At the PBEsol level, the (11-20) surface of Si2CGe in R3m (6.8 Å film) shows a density of states N(E) averaged over approximately EF ± 0.2 eV of 0.300 states/eV per atom. According to LDA, the (100) surface of Cu2Sb-type MnAlGe (7.7 Å slab) has a density of states N(E) averaged over approximately EF ± 0.2 eV of 0.607 states/eV per atom, a spin polarisation of the electronic states near the Fermi level of -10.14 % and a maximum atom-resolved spin moment of 3.075 μ_B. At the PBEsol level, HfZr2NbN4 in P-6m2 shows a density of states N(E) averaged over approximately EF ± 0.2 eV of 0.357 states/eV per atom. At the r2SCAN level, the (111) surface of Nb (7.6 Å slab) shows a density of states N(E) averaged over approximately EF ± 0.2 eV of 1.017 states/eV per atom. According to PBE, BaMn2P2 in I4/mmm has a density of states N(E) averaged over approximately EF ± 0.2 eV of 0.576 states/eV per atom, a spin polarisation of the electronic states near the Fermi level of -33.33 % and a maximum atom-resolved spin moment of 1.695 μ_B. Experiment gives BaMn2P2 (ThCr2Si2-type tetragonal, I4/mmm) an ordered moment of 4.2 μB (powder, for Mn, neutron diffraction). At the r2SCAN level, the (010) surface of VMoH in Cm (7.9 Å film) shows a density of states N(E) averaged over approximately EF ± 0.2 eV of 0.587 states/eV per atom. According to PBE, the (101) surface of α-Pt2Si (9.8 Å slab) has a density of states N(E) averaged over approximately EF ± 0.2 eV of 0.307 states/eV per atom. According to PBEsol, rock-salt ScS in Fm-3m has a density of states N(E) averaged over approximately EF ± 0.2 eV of 0.504 states/eV per atom and a mean Fermi velocity ⟨vF⟩ of 7.539 10⁵ m/s. At the PBEsol level, LiAuCuIn in F-43m shows a density of states N(E) averaged over approximately EF ± 0.2 eV of 0.258 states/eV per atom and a mean Fermi velocity ⟨vF⟩ of 12.33 10⁵ m/s. At the PBE level, the (11-20) surface of TiWC in P3m1 (4.5 Å slab) shows a density of states N(E) averaged over approximately EF ± 0.2 eV of 0.752 states/eV per atom. According to PBE, the (100) surface of Ta2NbC3 in C2/m (13.3 Å film) has a density of states N(E) averaged over approximately EF ± 0.2 eV of 0.265 states/eV per atom. At the r2SCAN level, the (11-20) surface of rhombohedral Sb in R-3m (8.8 Å film) (remark: doubtful) shows a density of states N(E) averaged over approximately EF ± 0.2 eV of 0.141 states/eV per atom. According to PBE, NbW2S6 in Cm has a density of states N(E) averaged over approximately EF ± 0.2 eV of 0.342 states/eV per atom. According to LDA, a 2D sheet of ZrSeTe in P3m1 (3-layer-thick film) has a density of states N(E) averaged over approximately EF ± 0.2 eV of 0.260 states/eV per atom. According to LDA, RuCoAl2 in Fm-3m has a density of states N(E) averaged over approximately EF ± 0.2 eV of 0.582 states/eV per atom and a mean Fermi velocity ⟨vF⟩ of 4.416 10⁵ m/s. According to r2SCAN, the (10-10) surface of hexagonal close-packed Pd (4.8 Å slab) has a density of states N(E) averaged over approximately EF ± 0.2 eV of 1.716 states/eV per atom. According to LDA, a sheet of HfTe2 in P-3m1 (2 layers) has a density of states N(E) averaged over approximately EF ± 0.2 eV of 0.277 states/eV per atom. At the PBE level, a (110) thin film of AlRu (ca. 8 Å thick, outermost aluminum exchanged for titanium) shows a density of states N(E) averaged over approximately EF ± 0.2 eV of 0.794 states/eV per atom. At the optB88-vdW level, the (100) surface of α-ZrSi (6.9 Å slab) shows a density of states N(E) averaged over approximately EF ± 0.2 eV of 0.603 states/eV per atom. According to LDA, the (001) surface of Al (22.1 Å slab) has a density of states N(E) averaged over approximately EF ± 0.2 eV of 0.387 states/eV per atom. At the r2SCAN level, the (010) surface of ordered Ta0.5Nb0.5As0.5P0.5 in Imm2 (6.8 Å slab) shows a density of states N(E) averaged over approximately EF ± 0.2 eV of 0.461 states/eV per atom. According to PBE+D3(BJ), a 2D sheet of 1T-TiSe2 in P-3m1 (5-layer-thick film) has a density of states N(E) averaged over approximately EF ± 0.2 eV of 0.311 states/eV per atom. At the PBE level, the (001) surface of MnFe2 in Fmmm (5.9 Å slab) shows a density of states N(E) averaged over approximately EF ± 0.2 eV of 1.318 states/eV per atom, a spin polarisation of the electronic states near the Fermi level of 15.62 % and a maximum atom-resolved spin moment of 2.275 μ_B. According to LDA (VWN), Cu3Sn in P63/mmc has a density of states N(E) averaged over approximately EF ± 0.2 eV of 0.255 states/eV per atom. At the PBE level, a (0001) thin film of Pt2Ni (~13 Å thick ({111} of the parent cubic lattice), outermost Pt replaced by Ir) shows a density of states N(E) averaged over approximately EF ± 0.2 eV of 1.479 states/eV per atom, a spin polarisation of the electronic states near the Fermi level of -11.18 % and a maximum atom-resolved spin moment of 0.849 μ_B. At the LDA level, WMoGeSi3 in Amm2 shows a density of states N(E) averaged over approximately EF ± 0.2 eV of 0.103 states/eV per atom. According to PBEsol, the (110) surface of L10 AuAg in P4/mmm (10.3 Å slab) has a density of states N(E) averaged over approximately EF ± 0.2 eV of 0.277 states/eV per atom. According to WC, a 2D sheet of ZrTe2 in P-3m1 (2-layer-thick film) has a density of states N(E) averaged over approximately EF ± 0.2 eV of 0.323 states/eV per atom. According to r2SCAN+rVV10, the (100) surface of Ru5Ni in Pmn21 (5.4 Å slab) has a density of states N(E) averaged over approximately EF ± 0.2 eV of 1.509 states/eV per atom. According to PBEsol, the (0001) surface of HfSn2 in P6222 (12.6 Å slab) has a density of states N(E) averaged over approximately EF ± 0.2 eV of 0.566 states/eV per atom. According to r2SCAN, the (010) surface of CoNiSi2 in Pmc21 (11.5 Å slab) has a density of states N(E) averaged over approximately EF ± 0.2 eV of 0.443 states/eV per atom. According to r2SCAN, the (010) surface of PtPdGeSi in P21/m (7.2 Å film) has a density of states N(E) averaged over approximately EF ± 0.2 eV of 0.414 states/eV per atom.